Calculated properties

r2SCAN+U predicts that CoFe₃In₄O₁₂ (space group #11) has a site magnetic moment (max.) of 3.87 μ_B, a Js of 0.00 T and a min(E_non-FM) − EFM of -217 meV per magnetic atom.

r2SCAN+U+rVV10 predicts that Ga₂SnVO₄ (space group #13) (remark: the magnetic order is undecided) has a site magnetic moment (max.) of 1.50 μ_B, a Js of 0.00 T, a spin polarization ratio at the Fermi energy (absolute value) of 0.00 % and a min(E_non-FM) − EFM of -7 meV per magnetic atom.

r2SCAN+U gives LaMnAlO₄ (space group #143) a site magnetic moment (max.) of 4.18 μ_B, a Js of 0.14 T and a min(E_non-FM) − EFM of -69.4 meV per magnetic atom.

DFT (r2SCAN) predicts that LaCr₃ (space group #139) has a site magnetic moment (max.) of 3.09 μ_B, a Js of 0.00 T and a spin polarization ratio at the Fermi energy (absolute value) of 0.00 %.

r2SCAN+U predicts that Zn₄FeScO₇ (space group #194) has a site magnetic moment (max.) of 3.77 μ_B, a Js of 0.00 T and a min(E_non-FM) − EFM of -228 meV per magnetic atom.

r2SCAN+U predicts that YNiNbO5 (space group Pbam) has a site magnetic moment (max.) of 1.66 μ_B, a Js of 0.00 T and a min(E_non-FM) − EFM of -3 meV per magnetic atom.

r2SCAN+U gives Sr2MoO4 (space group Pccn) a site magnetic moment (max.) of 1.01 μ_B, a Js of 0.00 T and a min(E_non-FM) − EFM of -85 meV per magnetic atom.

DFT (r2SCAN) predicts that BaTiIrO₆ (space group #149) (remark: the magnetic order is undecided) has a site magnetic moment (max.) of 1.15 μ_B and a Js of 0.00 T.

r2SCAN+U+rVV10 predicts that SnMo2O6 (space group C2/c) (remark: the magnetic order is undecided) has a site magnetic moment (max.) of 0.58 μ_B, a Js of 0.21 T, a spin polarization ratio at the Fermi energy (absolute value) of 100 % and a min(E_non-FM) − EFM of 3 meV per magnetic atom.

DFT (r2SCAN) gives TiTa₂AgZnSn₂Ge (space group #79) (remark: the magnetic order is undecided) a site magnetic moment (max.) of 0.57 μ_B, a Js of 0.01 T, a spin polarization ratio at the Fermi energy (absolute value) of 2 % and a min(E_non-FM) − EFM of 0.0 meV per magnetic atom.

DFT (r2SCAN) predicts that Mn₃FeBe₂B₄ (space group #38) (remark: the magnetic order is undecided) has a site magnetic moment (max.) of 1.30 μ_B, a Js of 0.00 T, a spin polarization ratio at the Fermi energy (absolute value) of 0.00 % and a min(E_non-FM) − EFM of -3 meV per magnetic atom.

r2SCAN+rVV10 gives CmSI (space group #166) a site magnetic moment (max.) of 6.68 μ_B, a Js of 0.00 T and a min(E_non-FM) − EFM of -5 meV per magnetic atom.

r2SCAN+rVV10 gives GeV₃OS₄ (space group #2) (remark: the magnetic order is undecided) a site magnetic moment (max.) of 1.99 μ_B, a Js of 0.21 T, a spin polarization ratio at the Fermi energy (absolute value) of 95 % and a min(E_non-FM) − EFM of -30 meV per magnetic atom.

DFT (r2SCAN) predicts that Cu₂MoO₄F₂ (space group #60) has a site magnetic moment (max.) of 0.69 μ_B, a Js of 0.00 T and a min(E_non-FM) − EFM of -22.4 meV per magnetic atom.

DFT (r2SCAN) gives indium manganite (MnInO₃) (space group #160) (remark: the magnetic order is undecided) a site magnetic moment (max.) of 3.12 μ_B and a Js of 0.00 T. Experimentally, MnInO3 (hexagonal manganite, P63cm) has an ordered moment of 3.25 μB (for Mn, 1.5 K, neutron powder diffraction).

r2SCAN+U predicts that Na₂SrNi₂O₆ (space group #15) has a site magnetic moment (max.) of 1.95 μ_B and a Js of 0.36 T.